DFT results

HfPdAgIn intermetallic (F4̄3m) by HSE06 hybrid DFT → compression modulus 135 GPa
Ag₃Sb (silver antimonide) (Pmmn), ε_biax = +1.5% in the (010) plane by DFT (PBEsol) → V/N 18.9 Å3/atom; vs measured: unstrained Ag3Sb (Pmmn): volume = 19.03 Å³/atom (diffraction)
ZrReS₂Te₂ (P3m1) by DFT-LDA → V/N 22.3 Å3/atom
In3Bi2 (C2/m) by SG4 (remark: doubtful: it relaxed to a cell whose proportions differ from the given one's by over 8%) → V/N 31.0 Å3/atom